Formula; Space group; System; Theory; Theoretical VBM–CBM gap [eV]; lab value
AlGa2N3; P3m1; ordering with P3m1 symmetry, 17% of pairs unlike; GW (G0W0@PBEsol); 3.69; AlGa2N3 (alloy, P63mc): band gap 4.09 eV (film, photoluminescence peak)